First-principles data

Crystal, Space group, System, Functional, Remark, Result, observed
GaAl2As3 (010) surface, "Imm2, #44", d_slab = 18.3 Å, r2SCAN, -, ionization potential 5.42 eV, -
MoWSeTe3, "P3m1, #156", "P_{Te} (site 1 of 3), 1/12 substitution", HSE06, doubtful, net spin moment of the cell 0.500 μB; largest spin moment on one atom 0.039 μB, -
ordered Sn0.5Ge0.5N (010) surface, "Ima2, #46", d_slab = 3.8 Å, HSE06+D3(BJ), -, calculated smallest direct gap 1.996 eV, -
Ti2SeS, Imm2, "(100) surface, 9.9 Å film", rVV10, doubtful: it includes the strain energy of another functional's geometry, surface energy 1.57 J/m2, -
SnIn, "P4/mmm, #123", -, PBE, -, density 6.981 g/cm³; mean distance to the nearest neighbour 3.311 Å; mean distance from In to its 12 nearest neighbours 3.404 Å; mean distance from Sn to its 12 nearest neighbours 3.404 Å, -
Ru3NiSi8, "Pm-3m, #221", -, optB88-vdW, -, volume 15.2 Å³/atom, -
Ni7Si4, "P-6m2, #187", "Ga_{Si} (11-fold site), 8.33% Ga substitution", PBEsol, "doubtful: the average over energy may be far from the value at the Fermi level itself, and can even change the other way", density of states within about 0.4 eV of the Fermi level 0.494 states/eV per atom, -
ordered PtS0.25Se1.75, -, "Fe_{Pt} (site 1 of 3) in a sheet, 1/8 substitution", PBEsol, doubtful, ionization potential 5.20 eV, -
YBCO (YBa2Cu3O7), -, "Cl substituting for O (site 2 of 4), 7.14% Cl", PBE, -, mean distance from the doped site to its 2 nearest neighbours 2.321 Å; change in volume per atom 15.66 %, -
D022 titanium trialuminide, -, -, r2SCAN, -, density of states within about 0.4 eV of the Fermi level 0.412 states/eV per atom, -
InAs, -, "(110) film, about 9 Å thick, with Sb for the outermost As", HSE06@PBE, -, calculated band gap 1.14 eV, -
rock-salt yttrium nitride, "Fm-3m, #225", -, r2SCAN, -, shear modulus (Hill average) 128.5 GPa; Young's modulus (Hill average) 307.9 GPa; elastic constant C11 335.3 GPa; elastic constant C12 87.55 GPa; elastic constant C44 131.7 GPa; Poisson's ratio (Hill average) 0.198, -
AlGa2PAs2, "Cm, #8", -, SevenNet-l3i5 (machine-learned potential), -, formation energy -0.43 eV/atom, -
CsCl-type LaZn, Pm-3m, "In substituting for Zn, 1 in 16", PET-OMAD-S (machine-learned potential), -, substitution energy -0.35 eV, -
lithium arsenide (Li3As), "Pm-3m, #221", "(111)-oriented surface, d_slab = 4.5 Å", PBE, doubtful: the gap is so narrow that the bands may be crossed or inverted, calculated band gap 0.03 eV, -
cadmium (Cd), "I4/mmm, #139", "(100)-oriented surface, d_slab = 13.4 Å", r2SCAN, -, surface energy 0.54 J/m2, Cd (phase not stated): mean surface energy 0.67 J/m² (573 K)
rutile HfO2, P42/mnm, "neutral O vacancy, 24-atom cell, O-rich", LDA, -, formation energy 7.66 eV, -
Fe2STe, P21/m, -, LDA, -, density of states within about 0.2 eV of the Fermi level 0.701 states/eV per atom; spin polarisation near the Fermi level -16.60 %; largest spin moment on one atom 1.431 μB, -
ThHfSi2O8, "I-4m2, #119", -, MACE-MPA-0 (machine-learned potential), -, volume 12.4 Å³/atom, -
SnGeSi6O16, "C2/m, #12", -, SevenNet-l3i5 (machine-learned potential), -, volume 8.7 Å³/atom, -
W2S3Se, Pm, "sheet, 2 layers", HSE06@PBE, -, calculated smallest direct gap 2.024 eV, -
Zr3NbC4, R-3m, "(11-20) surface, 4.9 Å film", PET-MAD-S 1.6 (machine-learned potential), -, surface energy 3.54 J/m2, -
fct PtCo, -, -, PBEsol, -, lattice constant a 2.659 Å; lattice constant c 3.657 Å; density 16.32 g/cm³; mean distance to the nearest neighbour 2.622 Å; mean distance from Co to its 12 nearest neighbours 2.635 Å, "a = 2.691, c = 3.684 Å (diffraction); PtCo (phase not stated): density 15.7 g/cm³ (X-ray density)"
BN, P-6m2, "sheet, 2 layers", r²SCAN+rVV10, doubtful, electron affinity 1.02 eV, "BN (cubic, F-43m): electron affinity -0.3 eV"